Simulation summary

HSE06@PBE run on orthorhombic MgCaF4 in Pmn21 finished: calculated band gap = 8.55 eV
HSE03 run on trigonal Al4InBN6 in P3m1 finished: calculated band gap = 2.17 eV
DFT-PBEsol run on monoclinic Sc6YN7 in C2/m finished: calculated band gap = 0.00 eV
DFT-PBE run on CrCl2 in Pnn2 finished: calculated band gap = 0.83 eV
DFT-PBEsol run on tetragonal Sn2LaKS6 in P4/mmm finished: calculated band gap = 0.00 eV
PBE0 run on hexagonal AlBN2 in P-6m2 finished: calculated band gap = 4.31 eV
PBE0@PBE run on orthorhombic In2Ca3P4 in Pnnm finished: calculated band gap = 2.14 eV
PBE0@PBE run on cubic SnHfSrBaO6 in F-43m finished: calculated band gap = 6.62 eV
HSE06@PBE run on bismuth trichloride, atomically thin sheet, ε_biax = +2.4% in plane finished: calculated band gap = 4.17 eV
DFT-r2SCAN run on Mg3As2 in P-3m1, on the lattice of Mg3P2 finished: calculated band gap = 1.30 eV; vs measured: unstrained Mg3As2 (cubic, Ia-3): band gap 2.6 eV
DFT-HSE06 run on 3C-silicon carbide in F-43m finished: calculated band gap = 2.26 eV; vs measured: band gap 2.3 eV (3C, indirect)
HSE06@PBE run on cubic ordered Cd0.25Zn0.75Se in P-43m, ε_biax = +1.6% in the (001) plane, all other strains zero finished: calculated band gap = 1.86 eV; vs measured: Cd0.25Zn0.75Se (alloy, F-43m): band gap 2.46 eV (film, 15 K, photoluminescence)
DFT-PBEsol run on wurtzite gallium(III) phosphide finished: calculated band gap = 1.20 eV; vs measured: GaP (wurtzite, P63mc): band gap 2.13 eV (nanostructure, 4 K)
HSE06@PBE run on rhombohedral ordered Sr0.5Ca0.5S in R-3m finished: calculated band gap = 3.36 eV
DFT-PBE run on tetragonal HfPbO2S in P4/mmm finished: calculated band gap = 1.48 eV
HSE06@PBE run on tetragonal Li3TlH8N4 in I-4 finished: calculated band gap = 2.70 eV